Crystal	Space group	measured	Method	Volume [Å³/atom]
BaNiP2	Cmcm	-	r2SCAN meta-GGA	25
NiMgO2	P4/mmm, no. 123	-	r2SCAN+U	9
Sc2FeH2	I4/mmm	-	r2SCAN meta-GGA	12
HAsOBr2	P-1, no. 2	-	r2SCAN+D4	24
AlNa3P2	Ibam, no. 72	volume 22.63 Å³/atom (diffraction)	r2SCAN meta-GGA	22
TaTc	Pm-3m	volume 15.96 Å³/atom (diffraction)	r2SCAN meta-GGA	16
Li2Be9H20	I-4	-	r2SCAN meta-GGA	8
AlLiKRbF6	F-43m, no. 216	-	r2SCAN meta-GGA	13